According to BLYP, CaPt3Si2 [P6/mmm] has a lowest optical-branch frequency at the BZ center (negative for an imaginary mode) of -71.82 cm^-1.

According to MS0, Mo2GaC MAX phase (uniaxially strained by -0.8% along [0001]) has a N(E) within ~0.2 eV of EF of 0.527 states/eV per atom, an E_strain of -1.789 meV atom⁻¹ and a σ (uniaxial, tension positive) of -1.298 GPa.

According to r²SCAN, NiAuSb4 [P4/mmm] (remark: doubtful: two programs disagree under PBEsol) has an imaginary part of the refractive index at 589 nm of 4.493.

According to HSE, ordered BaCaZnAs0.5P0.5Bi [Cm] (1.5 GPa) has a lattice parameter a of 18.12 angstrom, a lattice constant b of 4.452 angstrom, a length of lattice vector c of 7.088 angstrom, a volumetric mass density of 5.862 g/cm3, a ⟨dNN⟩ of 2.854 angstrom and a shortest Bi nearest-neighbour distance of 2.757 angstrom.

At the GGA-PBEsol level, ordered Hf0.25Ti0.75O2 [Cm] ((001)-plane biaxial strain: +2%, cell clamped out of plane) shows a calculated direct gap Eg,dir of 2.529 eV.

At the MACE-MPA-0 (machine-learned potential) level, Hf4CdC2As [P-6m2] shows a G_Hill of 69.08 GPa, a Young's modulus (Voigt–Reuss–Hill average) of 175.7 GPa, a single-crystal elastic constant C11 of 231.6 GPa, a single-crystal elastic constant C12 of 89.68 GPa, a single-crystal elastic constant C13 of 79.73 GPa and a single-crystal elastic constant C33 of 196.3 GPa.

At the MACE-MPA-0 (machine-learned potential) level, Fe2PdNi5 [Pbam] (biaxially strained by +0.5% in the (001) plane) shows a volume of 12 Å³ per atom.

At the WC level, TiNiCo2 [P4/mmm] (at 2.5 GPa) shows a N(E) within ~0.2 eV of EF of 1.034 states/eV per atom, a Fermi-surface average of vF of 2.319 10⁵ m/s, a DOS spin polarization near EF of -32.30 % and a highest spin magnetic moment among all atomic sites of 0.779 μB.

According to r²SCAN, KAgC2 [P42/mmc] (remark: doubtful: two programs disagree under PBEsol) has a hole effective mass mh* harmonically averaged over directions of 1.969 m_0.

At the r²SCAN level, SrMnTeO6 [P312] shows a lowest optical-branch frequency at the BZ center (negative for an imaginary mode) of 127.1 cm^-1.

At the GGA-PBEsol level, UCu2P2O10 [C2/m] shows a volume of 13 Å³ per atom.

At the r²SCANh level, LaPS [Pnma] (uniaxially strained by +3% along [100]) shows a calculated Eg of 0.9 eV.

According to PET-OMAD-S (machine-learned potential), ordered Sr0.5Ca0.5Sn0.5Ge0.5Se2 [P1] has a volume of 27 Å³ per atom.

According to r²SCAN, Rb2SCl4 [I4/mmm] has a single-crystal elastic constant C33 of 23.27 GPa, a single-crystal elastic constant C44 of 8.10 GPa, a polycrystalline Poisson's ratio ν (Hill average) of 0.259, a polycrystalline longitudinal sound velocity of 2.995 km s⁻¹, a transverse elastic wave velocity in the polycrystal of 1.707 km s⁻¹ and a θD from elastic constants of 176.9 K.

At the DFT-LDA level, V2IrRh [Cmmm] shows a N(E) within ~0.2 eV of EF of 0.728 states/eV per atom.

According to r²SCAN, ordered Co2Si0.5Ge0.5 [Pmc21] (in the unit cell of Ru4SiGe) has a N(E) within ~0.4 eV of EF of 0.642 states/eV per atom, a DOS spin polarization near EF of -44.94 % and a highest spin magnetic moment among all atomic sites of 1.670 μB.

At the r²SCAN+D3(BJ) level, thallium(I) oxide (Tl2O) [R-3m] shows a conduction-band effective mass of 0.18 m_0.

According to r²SCAN, CaBi2GeO6 [R3] has a conduction-band effective mass of 0.83 m_0.

At the HSE level, AsSe2 [P-3m1] shows a N(E) within ~0.2 eV of EF of 0.517 states/eV per atom.

Experimentally, W (Im-3m) has a volume of 15.85 Å³/atom (diffraction). According to LAK, W [Im-3m] has a volume of 16 Å³ per atom.

Measurements on MoAs2 (C2/m) at ambient pressure find a band gap of 0 eV (a metal, no gap). At the rMS-RPBEl level, MoAs2 [Cmc21] (at 6 GPa) shows a calculated Eg of 0.0 eV.

At the r²SCAN+D3(BJ) level, CaCdC2O6 [R-3] shows a lowest optical-branch frequency at the BZ center (negative for an imaginary mode) of 89.70 cm^-1, a mean clamped-ion dielectric constant of 2.877, a mean long-wavelength refractive index of 1.696 and a birefringence Δn (ne − no) of -0.201.

At the GGA-PBEsol level, Mg2NaAlSe4 [I-42m] shows a G_Hill of 11.37 GPa, a Young's modulus (Voigt–Reuss–Hill average) of 31.08 GPa, a single-crystal elastic constant C11 of 65.74 GPa, a single-crystal elastic constant C12 of 35.01 GPa and a single-crystal elastic constant C13 of 37.27 GPa.

At the PET-OMat-S (machine-learned potential) level, chromium monocarbide (CrC) [Cmcm] shows a volume of 8 Å³ per atom.

At the r²SCAN level, CaMgZnSi2 [I-4m2] shows a bulk modulus B of 66 GPa.

According to r²SCAN, ordered Mg0.5Zn0.5O [Cm] has a volume of 12 Å³ per atom.

At the GGA-PBEsol level, Fe4IrCuGe2 [P-4m2] shows a net magnetization of 1.1 μB/atom.

Experimentally, PtMn (P4/mmm) has a = 2.83, c = 3.665 Å (L1_0, primitive tetragonal cell). At the GGA-PBEsol level, CuAu-I-type PtMn (remark: doubtful: the run may have ended in a false, metastable or unconverged electronic or spin state) shows a lattice parameter a of 2.743 angstrom, a length of lattice vector c of 3.692 angstrom and a volumetric mass density of 14.94 g/cm3.

According to GGA-PBEsol, Ca3SnF2 [Cmcm] (1 GPa) has a calculated direct gap Eg,dir of 1.046 eV.

According to PET-OMAD-S (machine-learned potential), AgIn8 [I4/mmm] (remark: without LO-TO splitting) has a highest Γ-point phonon frequency of 113 cm^-1.

At the GW (G₀W₀@r²SCAN) level, HfSi3C4 [Amm2] (ordering with Imm2 symmetry, 42% of pairs unlike) shows an optical transition energy (median) of 6.395 eV.

At the r²SCAN level, Nb2ZrSe4Te2 [P-3m1] (remark: doubtful: it includes the strain energy of another functional's geometry) shows an E_form of -1.0 eV/atom.